DFT results

HfSe₂ [#29] | RS-DDH | theoretical direct band gap 1.584 eV; vs measured: HfSe2 (1T, P-3m1): smallest direct gap 2.02 eV (reflectivity)
Pb₂HfZrO₆ [#225] | GW (G0W0 from HSE06) | theoretical direct band gap 3.115 eV
La₂SnI₂ [#166] | CAM-B3LYP | theoretical direct band gap 3.754 eV
BaSrAgP [F-43m] | HLE17 (remark: doubtful) | theoretical direct band gap 0.947 eV
CaVAsO₆ [#149] | LDA | theoretical direct band gap 1.738 eV
LaScAl₂O₆ [#123] | B3LYP | theoretical direct band gap 3.995 eV
K₂LiMoO₃F₃ [#146] | HSE12 | theoretical direct band gap 6.149 eV
YAlGeO₅ [#55] | HSE06 | theoretical direct band gap 5.915 eV